According to MACE-MPA-0 (machine-learned potential), NbCrSe2 in P-6m2 (+1% biaxial strain in the (10-10) plane) (remark: not the ground state) has an atomic volume of 23 Å³/atom.

At the DFT-LDA level, LiMg₂Sn in Cm, No. 8 shows a lattice parameter along the a axis of 10.88 Å, a b of 3.328 Å, a cell parameter along the c axis of 5.139 Å, a D_calc of 3.510 g/cm3, a mean NN distance of 2.965 Å and a conventional unit cell angle β of 117.5 degrees.

When In0.75Ga0.25P (P63mc) is measured, the band gap is 1.6 eV (nanostructure, 10 K, photoluminescence assigned to band-to-band emission). At the GGA-PBE level, In3GaP4 in P-43m (-1.2% biaxial strain in the (111) plane) shows a computed band gap E_g of 0.7 eV.

At the r²SCAN level, TiNbO₄ in Cmmm, No. 65 shows an atomic volume of 11 Å³/atom.

According to TPSS, a freestanding sheet of SnPtS₄ has an EA of 4.8 eV.

According to rev-vdW-DF2, Sn₂GeSe₆ in P3̄1m, No. 162 (+1.2% (0001) biaxial strain) (remark: without LO-TO splitting) has an ω_max(Γ) of 239 cm-1.

At the TPSS level, magnesium germanium nitride (MgGeN₂) in P3m1, No. 156 (+1.5% uniaxial strain parallel to [0001]) shows an atomic volume of 12 Å³/atom.

According to DFT-LDA, Ru₂CoPdSi₈ in R3̄m, No. 166 has an average DOS within approximately ±0.4 eV of the Fermi level of 0.406 states/eV per atom.

At the revPBE level, WMoSi4 in P2 (+1.5% biaxial strain in the (001) plane) shows a computed band gap E_g of 0.0 eV.

At the PBE+D4 level, In₂AlN₃ in Cmc2₁, No. 36 (+2.25% (100) biaxial strain) shows a reciprocal of the direction-averaged inverse hole effective mass of 0.205 m_0, an E_strain of 11.60 meV/atom and an average in-plane stress (σ_xx + σ_yy)/2 (tensile > 0) of 6.236 GPa.

At the GGA-PBEsol level, FeCo₂MnNi₄ in P4̄m2, No. 115 shows a magnetic moment per atom of 1.3 μ_B/atom.

According to GGA-PBE, MgCd₂Zn₃O₆ in C222, No. 21 (+1% (010) biaxial strain) has an atomic volume of 14 Å³/atom.